HSE06+MBD-FI (on r²SCAN+D4's structures) predicts that triclinic Sb$_{3}$AsO$_{2}$S$_{4}$ (P1, No. 1) (scheme: MBD-FI, parts: layers) has a HSE06 exfoliation energy per unit area with many-body dispersion (MBD-FI) of 18.6 meV/Å^2.
DFT-r2SCAN gives LiPdSb (F-43m) an enthalpy of formation of -0.6 eV atom⁻¹.
r²SCAN+rVV10 predicts that trigonal CaGeAsBr$_{3}$ (P3m1, No. 156) has a net magnetic moment μ of 0.0 Bohr magnetons per atom.
DFT-r2SCAN predicts that RbLi2AcF6 (P4/mmm) has an ε(0) of 22.
DFT-r2SCAN predicts that rhombohedral zinc hexafluorostannate (R$\bar{3}$, No. 148) has a D$_{calc}$ of 4.66 g/cm³, a formation energy ΔE$_{cp}$ relative to the most competing phases of -78 meV per atom and a cohesive energy of the solid of 3.94 eV atom⁻¹.
DD-RSH-CAM with spin-orbit coupling predicts that tetragonal MgGa$_{2}$Te$_{4}$ (I$\bar{4}$, No. 82) has a calculated band gap E$_{g}$ of 2.1 eV.
r²SCAN+rVV10 gives cubic rubidium hexaiodostannate a calculated band gap E$_{g}$ of 0.2 eV.
full matrix elements in PBEsol, on HSE06's bands predicts that tetragonal KMgP (P4/nmm, No. 129) (carriers: electrons) has a μ$_{n}$ computed using full matrix elements of 210 cm² V⁻¹ s⁻¹.
phonons alone in r²SCAN, at 300 K gives SrPdH (P4/mmm) an electron λ$_{mfp}$ (300 K, r2SCAN) of 16.6 nm.
r²SCAN with spin-orbit coupling gives rhombohedral Pb$_{2}$In$_{2}$Te$_{3}$ (R$\bar{3}$m, No. 166) an E$_{inv}$ (r2SCAN, negative for inverted bands) of -0.30 eV.
DFT-r2SCAN predicts that trigonal TaRe$_{2}$ (P$\bar{3}$m1, No. 164) has a D$_{calc}$ of 19.53 g/cm³, a cohesive energy of the solid of 7.79 eV atom⁻¹ and a N(E$_{F}$) of 0.71 per eV per atom.
DFT-r2SCAN gives r-boron nitride (R3m, No. 160) a calculated band gap E$_{g}$ of 4.8 eV. As measured, BN (R3m) has an optical gap of 5.95 eV (3-layer polytype, 8 K, micro-photoluminescence).
DFT-r2SCAN predicts that monoclinic sodium hexafluoroscandate (P2$_{1}$/c, No. 14) has an electronic contribution to the dielectric constant of 2.00.
rev-vdW-DF2 predicts that CClF3 (Cmc21) has a D$_{calc}$ of 2.04 g/cm³ and a formation energy ΔE$_{cp}$ relative to the most competing phases of 20 meV per atom.
r²SCAN+rVV10 gives orthorhombic Ca$_{2}$PdH$_{5}$ (Cmmm, No. 65) a net magnetic moment μ of 0.0 Bohr magnetons per atom.
r²SCAN+rVV10 predicts that monoclinic rubidium germanium chloride (P2$_{1}$/m, No. 11) has an enthalpy of formation of -1.6 eV atom⁻¹.